Calculated properties

Formula & Space group & System & Method & Remark & Result & lab value \\
\hline
Sn5S7 & P-3m1, no. 164 & under biaxial strain of +1.6% in the (0001) plane, other dimensions fixed & rev-vdW-DF2 & - & electronic density of states near the Fermi level (within about 0.4 eV) 0.430 states/eV per atom; mean in-plane stress σ∥ (positive = tensile) 1.584 GPa & - \\
cubic barium plumbate & - & - & r2SCAN meta-GGA & - & D_calc 8.208 g cm⁻³; ⟨dNN⟩ 2.327 Å; length of lattice vector a 4.298 Å; mean distance d_avg of the 6 nearest atoms from the Pb site 2.149 Å & density = 8.3 g/cm³ (perovskite), a = 4.273 Å (cubic perovskite) \\
spinel ZnGa2O4 & Fd-3m & - & M08-HX & - & calculated lowest direct band-gap energy E_dir 8.191 eV & - \\
C4H4N8O2 & P21/c & -2.4% uniaxial strain along [001] & HISS & - & calculated energy gap 3.96 eV & - \\
VWIr10 & Imm2, no. 44 & - & r2SCAN meta-GGA & - & electronic density of states near the Fermi level (within about 0.4 eV) 0.814 states/eV per atom & - \\
Ag2HgGeS2Te2 & Aem2, no. 39 & - & GGA-PBEsol & - & mean atomic volume 26.6 Å³/atom & - \\
Hf2Zr2S5Te3 & Pm, no. 6 & - & rev-vdW-DF2 & - & electronic density of states near the Fermi level (within about 0.4 eV) 0.188 states/eV per atom & - \\
CAuClSe & Cmcm & -0.5% biaxial strain in the (010) plane & TASK & - & harmonic mean of the directional hole effective masses 1.299 m_e & - \\
Ca2Pd3AgGa4 & P-4m2, no. 115 & - & PET-OMAD-S (machine-learned potential) & without LO-TO splitting & maximum zone-center phonon frequency (no LO-TO splitting) 230 cm-1 & - \\
LaRhAuGa2 & P4/nmm, no. 129 & - & optPBE-vdW & - & ΔEf -0.73 eV per atom & - \\
Rb2SnH5F & I4mm, no. 107 & - & DFT-LDA & - & mean atomic volume 15.5 Å³/atom & - \\
MoMnFeZn & F-43m & - & GGA-PBEsol & - & ΔEf 0.07 eV per atom & - \\
Bi3InS2Te4 & R3m, no. 160 & - & PET-OMat-S+D3(BJ) (machine-learned potential) & without LO-TO splitting & maximum zone-center phonon frequency (no LO-TO splitting) 236 cm-1 & - \\
Sn6Ge7Pb3 & Pm, no. 6 & - & optB88-vdW & - & electronic density of states near the Fermi level (within about 0.4 eV) 0.229 states/eV per atom & - \\
HfPdMn & I4mm & - & GGA-PBEsol & not the ground state & magnetic moment per atom 1.06 μB/atom & - \\
tetragonal cesium lead tribromide & - & (001) in-plane biaxial strain of +2.4% & HSE06 hybrid DFT & - & mean atomic volume 42.8 Å³/atom & unstrained CsPbBr3 (Pnma): volume = 39.66 Å³/atom (293 K, diffraction) \\
Ba2NdRuO6 & Fm-3m, no. 225 & - & GGA-PBEsol & - & length of lattice vector a 8.334 Å; D_calc 7.068 g cm⁻³; ⟨dNN⟩ 2.187 Å & - \\
MgS2 & R-3m, no. 166 & - & DFT-LDA & - & calculated lowest direct band-gap energy E_dir 1.042 eV & - \\
LuSF & R-3m, no. 166 & [0001], [11-20] shear strain component = +3.38% & PET-OMat-S (machine-learned potential) & - & energy relative to the unstrained structure 1.803 meV atom⁻¹; τ 0.940 GPa & - \\
Cs2PdF6 & Fm-3m, no. 225 & fixed Fr2PdF6 cell & PET-MAD-S 1.6 (machine-learned potential) & - & polycrystalline P-wave velocity 3.063 km s⁻¹; transverse wave speed cT in a polycrystalline solid 1.999 km s⁻¹; elastic Debye temperature θD 239.0 K & - \\
Y4CuO7 & C2/m, no. 12 & - & HSE06 hybrid DFT & - & ΔEf -3.11 eV per atom & - \\
C2N2S2Se & Pnma & +1.2% biaxial strain in the (001) plane & r²SCAN+D3(BJ)-ATM & - & mean atomic volume 19.6 Å³/atom & unstrained C2N2S2Se (Pnma): volume = 20.37 Å³/atom (diffraction) \\
Ca3PbSn2O9 & P-3m1 & - & r2SCAN meta-GGA & - & harmonic mean of the directional hole effective masses 1.173 m_e & - \\
Al2TeS4 & C2/m, no. 12 & [010], [100] shear strain component = +1.5% & SevenNet-l3i5+D3(BJ) (machine-learned potential) & doubtful: it relaxed to a cell whose proportions differ from the given one's by over 8% & energy relative to the unstrained structure 0.139 meV atom⁻¹; τ 0.131 GPa & - \\